First-principles data

perovskite YGaO3 (Pnma); PBEsol; calculated widest gap near the Fermi level: 3.979 eV; calculated gap between filled and empty levels: 3.979 eV
FeSi-type RuSi; vdW-DF-C09; calculated widest gap near the Fermi level: 0.213 eV; calculated gap between filled and empty levels: 0.213 eV [expt.: band gap = 0.26 eV (electrical transport)]
SrSbAsO6 (P312), neutral O vacancy, 27-atom cell; HSE06; calculated widest gap near the Fermi level: 3.554 eV; calculated gap between filled and empty levels: 3.554 eV
Cd4S3Se (#6); HSE06; calculated widest gap near the Fermi level: 1.904 eV; calculated gap between filled and empty levels: 1.904 eV
WMo3Se6Te2 (#8), Br_Se defect (site 6 of 6), 1 out of 12; HSE06+D3(BJ); calculated widest gap near the Fermi level: 0.674 eV; calculated gap between filled and empty levels: 0.000 eV
KLiMgO2 (#12), Cd_Li defect, 1 out of 6; LDA; calculated widest gap near the Fermi level: 2.561 eV; calculated gap between filled and empty levels: 0.000 eV
CuHfNS (#166), Se_S defect, 1 out of 8; DD-PBE0; calculated widest gap near the Fermi level: 1.490 eV; calculated gap between filled and empty levels: 1.490 eV
Sb2Se2Te (#166); GW (G0W0 from r2SCAN); calculated widest gap near the Fermi level: 0.448 eV; calculated gap between filled and empty levels: 0.448 eV
Sc2BiSbTe6 (#1), Cd_Sc defect (site 2 of 2), 1 out of 6; HSE06+D3(BJ); calculated widest gap near the Fermi level: 1.089 eV; calculated gap between filled and empty levels: 0.000 eV
MgMnCr4Se8 (#119); HSE06; calculated widest gap near the Fermi level: 1.300 eV; calculated gap between filled and empty levels: 1.300 eV; largest spin moment on one atom: 4.510 μB
Pb6SeTe5 (Pmmm), neutral Pb vacancy (site 2 of 4), 24-atom cell; HSE06; calculated widest gap near the Fermi level: 0.970 eV; calculated gap between filled and empty levels: 0.000 eV
GeSiCSn (#24), Sb_Sn defect, 1 out of 8; HSE06; calculated widest gap near the Fermi level: 0.728 eV; calculated gap between filled and empty levels: 0.000 eV
MgCd4Zn3S8 (#6), V_Cd (q = 0) defect (site 4 of 4), 32-site supercell; r²SCAN (remark: doubtful: the moment doesn't fit the electron count, so bands are partly filled on this k-mesh); calculated widest gap near the Fermi level: 1.643 eV; calculated gap between filled and empty levels: 0.000 eV
K2AcBiSe4 (P2/m), La substituting for Ac, 1 in 4; HSE06; calculated widest gap near the Fermi level: 2.379 eV; calculated gap between filled and empty levels: 2.379 eV
ZnGeSn2O6 (R3), Al substituting for Zn, 1 in 4; vdW-DF3-opt1 (remark: doubtful: the cells may differ in a second way, such as a distortion that only some of them made, so their differences needn't come from the stated change); calculated widest gap near the Fermi level: 0.659 eV
AgSe3I (#53); PBEsol; calculated widest gap near the Fermi level: 1.281 eV; calculated gap between filled and empty levels: 1.281 eV
Sb2STe2 (R-3m); HSE06+D3(BJ); calculated widest gap near the Fermi level: 0.420 eV; calculated gap between filled and empty levels: 0.420 eV
BaBi2Al2O7 (#155), Cd_Al defect, 25% Cd substitution; r²SCAN; calculated widest gap near the Fermi level: 2.147 eV; calculated gap between filled and empty levels: 0.775 eV
B-V2O5, Rh_V defect, 25% Rh substitution; DD-r2SCANH; calculated widest gap near the Fermi level: 1.312 eV; calculated gap between filled and empty levels: 0.331 eV [expt.: undoped V2O5 (orthorhombic alpha-V2O5, Pmmn): optical gap = 2.47 eV (powder, UV-Vis absorption)]
BaSe3 (#7), V_Se (q = 0) defect (site 1 of 3), 32-site supercell; evGW0@r2SCAN; calculated widest gap near the Fermi level: 1.899 eV; calculated gap between filled and empty levels: 1.899 eV [expt.: undoped BaSe3 (P-421m): band gap = 1.6 eV (powder, optical absorption edge)]
AsNbO4 (#4); HSE06; calculated widest gap near the Fermi level: 4.142 eV; calculated gap between filled and empty levels: 4.142 eV
Ba2AuSb (#225); r2SCAN+rVV10; calculated widest gap near the Fermi level: 0.868 eV; calculated gap between filled and empty levels: 0.868 eV
B1 ZnO, Rh_Zn defect, 1 out of 16; r²SCAN (remark: doubtful); calculated widest gap near the Fermi level: 0.877 eV [expt.: undoped ZnO (adamantine, P63mc): band gap = 3.3 eV (300 K)]
BaAu2SiS3Se (P1), P substituting for S (site 3 of 3), 8.33% P; PBEsol; calculated widest gap near the Fermi level: 0.683 eV; calculated gap between filled and empty levels: 0.000 eV
In3Ga3STe5, sheet; sX-LDA; calculated widest gap near the Fermi level: 1.568 eV; calculated gap between filled and empty levels: 1.568 eV
Cs3Bi2Cl9 (P321), Pb substituting for Bi, 1 in 4; PBEsol+D3(BJ); calculated widest gap near the Fermi level: 2.523 eV; calculated gap between filled and empty levels: 0.052 eV [expt.: undoped Cs3Bi2Cl9 (Pnma): optical gap = 3.28 eV (spectroscopic ellipsometry)]
scheelite LuVO4, Bi_V defect, 1 out of 4; r²SCAN; calculated widest gap near the Fermi level: 2.418 eV; calculated gap between filled and empty levels: 2.418 eV [expt.: undoped LuVO4 (I41/amd): band gap = 3.79 eV (normal-incidence reflectance maximum)]
TlSe-type InGaTe2, Mn_In defect, 1 out of 8; HSE06 (remark: doubtful: the moment doesn't fit the electron count, so bands are partly filled on this k-mesh); calculated widest gap near the Fermi level: 0.253 eV; calculated gap between filled and empty levels: 0.000 eV; net spin moment of the cell: 5.75 μB; largest spin moment on one atom: 5.223 μB
BaAg2F8 (#97), Au_Ag defect, 1 out of 6; HSE06; calculated widest gap near the Fermi level: 3.501 eV; calculated gap between filled and empty levels: 3.501 eV
AgC4N3 (#46); HSE06+D3; calculated widest gap near the Fermi level: 4.874 eV; calculated gap between filled and empty levels: 4.874 eV
SrCa3Sn4O12 (Pm); r²SCAN; calculated widest gap near the Fermi level: 3.045 eV; calculated gap between filled and empty levels: 3.045 eV
Cd4S3Te (#115), V_S (q = 0) defect (site 1 of 2), 32-site supercell; HSE06; calculated widest gap near the Fermi level: 1.522 eV; calculated gap between filled and empty levels: 1.522 eV